Calculated properties

crystal  space group  system  method  remark  result  observed
OsRb2F2Br4  C2/m  -  Hartree-Fock  -  largest local magnetic moment (spin contribution) 1.391 μ_B  -
Hg3STe2  Imm2  (100) slab, 4.5-Å-thick slab  optPBE-vdW  -  surface energy per unit area 0.19 J m-2  -
Ti3Ir4In  P4/mmm  Pb substituting for In, 1 in 4  LDA  -  DOS within ~0.4 eV of EF 0.721 states/eV per atom  -
InGaTeS  Pm  -  vdW-DF2  -  conduction-band effective mass 0.52 m_0  -
ordered NaInAs0.25P0.75  P1  -  HSE  -  calculated Eg 0.94 eV  -
PtNi2Ga  I-4m2  neutral Ga-on-Pt antisite, 32-atom cell, from the pure elements  GGA-PBEsol  -  ΔEf -0.09 eV  -
AlGa2P3  P3m1  neutral antisite Ga on the P sublattice (Ga_P) (site 1 of 6), 36-atom simulation cell, with respect to the elemental phases  LDA  doubtful: it includes the strain energy of another functional's geometry  ΔEf 2.46 eV  -
Pd4PtNiLa2B  I4mm  -  MACE-MPA-0 (machine-learned potential)  -  bulk modulus B 118 GPa  -
Sr3In4Ga2  C2/m  -  GGA-PBEsol  -  ΔEf -0.46 eV atom⁻¹  -
InPt2Sc2  P4/mbm  -  GGA-PBEsol  -  G_VRH 44.33 GPa; E_VRH 119.2 GPa; elastic stiffness constant C11 184.8 GPa; elastic stiffness constant C12 111.2 GPa; elastic stiffness constant C13 102.9 GPa; elastic stiffness constant C33 154.8 GPa  -
Ga3CuGd  I4mm  (100) slab, 8.2-Å-thick slab  mBEEF  -  calculated Eg 0.00 eV  -
CoPrGe3  I4mm  (100) slab, 4.2-Å-thick slab  GGA-PBEsol  doubtful  surface energy per unit area 1.24 J m-2  -
LaCsTe2  R-3m  -  SevenNet-0 (machine-learned potential)  -  G_VRH 8.72 GPa; E_VRH 22.84 GPa; elastic stiffness constant C11 37.01 GPa; elastic stiffness constant C12 15.61 GPa; elastic stiffness constant C13 13.03 GPa; elastic stiffness constant C33 25.52 GPa  -
SrYAgSe3  P21/m  (100) surface, 8.0 Å film  TASK  -  calculated minimum direct band gap 2.333 eV  -
Ba2SnSiGe2  Pc  -  r²SCAN  -  ΔEf -0.55 eV atom⁻¹  -
Ni9LuYMg  R3m  -  r²SCAN  -  calculated Eg 0.00 eV  -
ordered LiZn0.5Cd0.5As  P-4m2  -  HSE  -  calculated Eg 1.03 eV  -
LaYbSe3  Cmcm  -  r²SCAN  -  bulk modulus B 68 GPa  -
PtAu3  R-3m  (11-20) surface, 5.7 Å film  LDA  doubtful: it includes the strain energy of another functional's geometry  surface energy per unit area 1.98 J m-2  -
Al2Ni2Se5  P-3m1  2D sheet, number of layers: 1  r2SCAN+rVV10  not the ground state; doubtful  E_vac − EF 3.91 eV  -
ThTa2O7  P-1  neutral Th vacancy, 40-atom cell  BEEF-vdW  -  total magnetization of the cell 2 μ_B; largest local magnetic moment (spin contribution) 0.498 μ_B  -
TiZr2C2  C2/m  -  PET-OMat-S (machine-learned potential)  -  bulk modulus B 156 GPa  -
GaIn6P4As3  P1  -  r²SCAN  -  calculated widest DOS gap near the Fermi level EF 0.611 eV; calculated electronic gap between occupied and empty levels 0.611 eV  -
NbTa2HfC4  R3m  (11-20) slab, 6.3-Å-thick slab  HSE  -  DOS within ~0.2 eV of EF 0.298 states/eV per atom  -
Ti3Ni4Si4  C2/m  neutral Ti vacancy (13-fold site), 33-atom cell, from the pure elements  PET-OMat-S (machine-learned potential)  -  ΔEf 3.16 eV  -
Cu4AgNiCo6  Cm  -  MACE-MPA-0 (machine-learned potential)  -  G_VRH 69.26 GPa; E_VRH 180.2 GPa; highest Γ-point phonon frequency of the simulation cell 259.2 cm⁻¹; formation energy referenced to the Amm2 phases of Co3AgCu2 and Co3NiCu2 7.335 meV per atom; Poisson's ratio (Hill) 0.301; longitudinal acoustic velocity (polycrystalline average) 5.200 km/s  -
PtSnS3Se  Cm  2D sheet, number of layers: 1  HSE06+D3(BJ)  -  calculated Eg 2.24 eV  -
FeCaOSe  Pnma  neutral Ca vacancy (V_Ca), 32 atoms/cell  DD-r2SCANH  -  calculated widest DOS gap near the Fermi level EF 0.690 eV; calculated electronic gap between occupied and empty levels 0.690 eV; total magnetization of the cell 0.000 μ_B; largest local magnetic moment (spin contribution) 3.667 μ_B  FeCaOSe (Pnma): optical gap 1.83 eV (taking the gap as indirect, at room temperature, by optical absorption, on a single crystal)
ordered Sr0.5Ca0.5PbTe2  P2/m  Al replacing Pb (Al_Pb) (site 1 of 2), 1 out of 8  r2SCAN+rVV10  -  ΔE_sub 1.53 eV  -
InPd2Ti  P6_3/mmc  -  LDA  doubtful: it includes the strain energy of another functional's geometry  ΔEf -0.53 eV atom⁻¹  -
Al5NiPtBa  Imm2  (100) slab, 10.3-Å-thick slab  SOGGA  doubtful: it includes the strain energy of another functional's geometry  surface energy per unit area 1.44 J m-2  -
VY2O5  C2/c  In replacing vanadium (In_V), 1 out of 4  GGA-PBEsol  -  total magnetization of the cell 2 μ_B; largest local magnetic moment (spin contribution) 0.522 μ_B  -